Calculated properties

monoclinic Cd4O8SiSn (P2/m, #10) by DFT-HSE06 → computed band gap 2.3 eV
LiLaSTe (P3m1) by DFT-PBEsol (remark: doubtful: two programs disagree under PBEsol) → mean electron effective mass 0.85 electron masses
monoclinic Cu2O4SnZn (C2/m, #12) by DFT-PBEsol (remark: doubtful) → hole mass (harmonic mean over directions) 2.413 m_e
C15 TaV2 (Fd-3m, #227), biaxial ε∥ = -1.6%, (111) plane by DFT-r2SCAN → volume 15 Å³ per atom [experiment: unstrained TaV2 (Fd-3m): volume = 15.29 Å³/atom (diffraction)]